Calculated properties

At the r2SCAN+D3(BJ)+SOC level, NbReS$_3$Se (space group P3m1, No. 156) shows a calculated band gap of 0.00 eV. At the LDA level, Y2Ru3Ni (space group R-3m) (on the lattice of Sc2Ru3Ni) shows a mean density of states in a window of roughly ±0.2 eV centred on E$_F$ of 0.596 states/eV per atom. According to TM, Rb2AcYTeS3 (space group Pm) has a mean atomic volume of 31.9 A^3/atom. At the LAK level, SrGeSe$_2$ (space group Cm, No. 8) shows a hole effective mass (harmonic mean over directions) of 0.379 m0. According to PET-OMAD-S (machine-learned potential), LiHfRhPb (space group F$\bar{4}$3m, No. 216) has a lowest optical phonon frequency at Γ (imaginary shown as negative) of 125.1 cm^-1, a directionally averaged lattice thermal conductivity κ$_L$ at room temperature of 5.789 W/m·K and an average lattice thermal conductivity of the isotopically pure crystal at room temperature of 5.826 W/m·K. At the HSE06 level, MnAl$_2$ (space group P6/mmm, No. 191) (remark: not the ground state) shows a mean density of states in a window of roughly ±0.2 eV centred on E$_F$ of 0.422 states/eV per atom, a spin polarization near the Fermi level of 0.51 % and a largest atomic spin magnetic moment of 4.146 μ_B. At the HSE06 level, MgY$_2$Ir$_2$ (space group Immm, No. 71) (pressure: 1.5 GPa) (remark: without LO-TO splitting) shows a highest-frequency Γ mode without LO–TO splitting of 338 cm^-1. According to r2SCAN+D3(BJ)-ATM, Rb2HfCl4Br2 (space group I4/m) has a lowest optical phonon frequency at Γ (imaginary shown as negative) of 31.08 cm^-1, a relative permittivity ε$_r$ (electronic contribution, averaged over directions) of 2.941, a long-wavelength index of refraction (isotropic average) of 1.715 and a Δn (n$_e$ − n$_o$) of 0.042. According to mBJ, CuAgAl2Se2Te2 (space group P1) has a calculated min. direct gap of 1.806 eV. At the MS-B86bl level, Zr$_3$BN (space group R32, No. 155) shows a mean density of states in a window of roughly ±0.2 eV centred on E$_F$ of 0.590 states/eV per atom. Measurements on unstrained NaBO2 (R-3c) find a volume of 11.08 Å³/atom (diffraction). According to PBEsol, NaBO2 (space group Cmc21) (-1.5% uniaxial strain along [010]) has a mean atomic volume of 13.2 A^3/atom. According to HSE06, MnPt$_8$ (space group I4/mmm, No. 139) ([100], [001] shear strain component = +6.75%) has a mean density of states in a window of roughly ±0.2 eV centred on E$_F$ of 0.571 states/eV per atom, a spin polarization near the Fermi level of 2.49 % and a largest atomic spin magnetic moment of 4.315 μ_B.